Compound & Space group & System & experiment & Method & Result \\
\hline
cubic Ge1 Hf1 Li1 Rh1 & #216 & - & - & DFT-r2SCAN & a-axis lattice constant 6.181 Å; D_calc 10.15 g/cm^3; mean distance to the closest neighbouring atom 2.676 Å \\
monoclinic zirconium oxide & #14 & external pressure of 10 GPa & ZrO2 (monoclinic (baddeleyite), P21/c): a = 5.145, b = 5.208 Å (on the paper's own axes); ZrO2 (monoclinic, P21/c) at ambient pressure: density 5.65 g/cm³ & DFT-r2SCAN & a-axis lattice constant 5.018 Å; cell parameter along the b axis 5.229 Å; unit cell dimension c 5.107 Å; D_calc 6.162 g/cm^3; mean distance to the closest neighbouring atom 2.054 Å; smallest first-neighbour distance of oxygen 2.024 Å \\